DFT results

Crystal & Space group & System & Functional & Remark & Calculated smallest direct gap [eV] & measured \\
\hline
KNa2POS3 & Cm & - & DFT (LDA) & - & 2.787 & - \\
chalcopyrite ZnSiP$_2$ & - & biaxial ε$_∥$ = -1%, (100) plane & DD-r²SCANH & - & 1.916 & unstrained ZnSiP2 (chalcopyrite, I-42d): smallest direct gap 2.96 eV (298 K, at Gamma) \\
Zn$_4$AsPN$_6$ & Cm & - & WC & - & 2.509 & - \\
BiSbIn2O6 & Pmn21 & +1% uniaxial strain along [001] & DFT-r2SCAN & - & 2.478 & - \\
Mg2CdHgZn2Te6 & P2 & +2.4% biaxial strain in the (001) plane & TPSSh & - & 1.103 & - \\
Cu2ZnSiS2Te2 & C2 & - & DD-r²SCANH & - & 1.832 & - \\
wurtzite BP & P6$_3$mc & -3.6% axial strain along [0001] at fixed cross-section & SOGGA11 & - & 2.637 & BP (F-43m): smallest direct gap 4.25 eV (film, photo- and electroreflectance) \\
TiN$_2$O$_6$F$_2$ & P$\bar{3}$ & - & DFT (LDA) & - & 2.651 & - \\
HfCaO$_3$ & R$\bar{3}$ & - & r²SCAN+D3(BJ) & - & 5.745 & - \\
Al$_4$P$_2$AsSb & R3m & at 2 GPa & DFT-PBEsol & doubtful: the gap is so narrow that the bands may be crossed or inverted & 0.690 & - \\
3R-AlAgO$_2$ & - & biaxial ε$_∥$ = +1.6%, (0001) plane & r²SCAN0 & - & 5.259 & - \\
Sn$_3$S$_2$Se$_4$ & P$\bar{3}$m1 & - & DFT-HSE06 & - & 1.715 & - \\
ZnO & P6$_3$mc & biaxial ε$_∥$ = +0.5%, (11$\bar{2}$0) plane & GW (G₀W₀@r²SCAN) & - & 2.199 & unstrained ZnO (wurtzite, P63mc): band gap 3.2 eV \\
MgCN$_2$ & R$\bar{3}$m & - & PBE0 & - & 6.615 & - \\
LiCuO & I4/mmm & - & HSEsol & - & 2.967 & - \\
CdGeP$_2$ & P$\bar{4}$m2 & in the unit cell of ZnGeP$_2$ & HISS+SOC & - & 1.069 & unstrained CdGeP2 (chalcopyrite, I-42d): band gap 1.8 eV (298 K) \\